How well do first-principles methods describe NH4NaLi2(SO4)2 (C2)?

Volume: calculated: r2SCAN meta-GGA 10.47 Å³/atom | expt.: 10.44 Å³/atom (173 K, diffraction)